First-principles data

Task: estimate the optB88-vdW result for WTiSi3C5 (space group P3m1).
Answer: density of states within about 0.2 eV of the Fermi energy 0.345 states/eV per atom

Task: estimate the HSE06 result for Ga<sub>3</sub>InN<sub>3</sub>Sb (space group Pm, no. 6).
Answer: enthalpy of formation 0.05 eV per atom

Task: estimate the r2SCAN result for AlHfTi<sub>6</sub> (space group P-6m2, no. 187) (+0.5% biaxial strain parallel to (0001)) (remark: without LO-TO splitting).
Answer: ω<sub>max</sub>(Γ) 279 1/cm

Q: What does rVV10 give for GST-124 (space group R3m, no. 160) (+2% [11-20] uniaxial strain) (remark: without LO-TO splitting)?
A: The ω<sub>max</sub>(Γ) is 168 1/cm.
As measured, GeSb2Te4 (alloy, R-3m) has a highest zone-centre phonon of 172.5 cm⁻¹ (film, Raman scattering at 633 nm).

Task: estimate the LDA result for ordered Mg<sub>0.2</sub>Cd<sub>0.8</sub>Se (space group I-4m2, no. 119).
Answer: V/N 26.8 Å^3/atom

Task: estimate the GW (G0W0 from r2SCAN) result for γ-Ca2SiO4 (space group Pnma).
Answer: calculated bandgap energy 6.74 eV

Q: What does r2SCAN give for Ni<sub>2</sub>PdVGe<sub>2</sub> (space group P4mm, no. 99)?
A: The enthalpy of formation is -0.29 eV per atom.

Task: estimate the LDA result for Be5S4Te (space group I-4m2).
Answer: V/N 15.2 Å^3/atom

Q: What does PBEsol give for Zn<sub>2</sub>CaO<sub>3</sub> (space group P31m, no. 157)?
A: The V/N is 13.4 Å^3/atom.

Task: estimate the PET-MAD-S 1.6+D3(BJ) (machine-learned potential) result for ordered Cd<sub>0.75</sub>Zn<sub>0.25</sub>S<sub>0.25</sub>Te<sub>0.75</sub> (space group P3m1, no. 156).
Answer: polycrystalline shear modulus in the Voigt-Reuss-Hill approximation 15.94 GPa, Young's modulus (Voigt–Reuss–Hill average) 42.88 GPa, elastic tensor component C<sub>11</sub> 67.81 GPa, elastic tensor component C<sub>12</sub> 36.06 GPa, elastic tensor component C<sub>13</sub> 31.76 GPa and elastic tensor component C<sub>33</sub> 81.88 GPa

Task: estimate the SevenNet-l3i5 (machine-learned potential) result for AlGaNP (space group P3m1, no. 156) (-2.25% [11-20] uniaxial strain).
Answer: V/N 15.3 Å^3/atom

Task: estimate the optB86b-vdW result for Al<sub>3</sub>CuNi<sub>2</sub> (space group Cmmm, no. 65).
Answer: calculated bandgap energy 0.00 eV

Task: estimate the vdW-DF-cx result for CsRbMg2P2 (space group P4mm).
Answer: calculated lowest direct band-gap energy E<sub>dir</sub> 1.693 eV

Task: estimate the rVV10 result for TlAuBr<sub>4</sub> (space group C2/m, no. 12) (-0.75% biaxial strain parallel to (010)).
Answer: V/N 32.7 Å^3/atom

Q: What does SCAN+rVV10 give for TiLi<sub>2</sub>K<sub>2</sub>S<sub>4</sub> (space group C222, no. 21)?
A: The orientationally averaged effective hole mass (harmonic average) is 1.050 m₀.

Task: estimate the HISS result for CuTaTi (space group P4/nmm, no. 129) (under 9 GPa).
Answer: calculated bandgap energy 0.00 eV